VMo2S5Se [P3m1] by rVV10 => cell volume per atom 18.6 Å³ per atom
L12 TiPt3 [Pm-3m], at 8 GPa by DFT-r2SCAN => cell volume per atom 14.6 Å³ per atom; vs measured: TiPt3 (Pm-3m) at ambient pressure: volume = 14.80 Å³/atom (diffraction)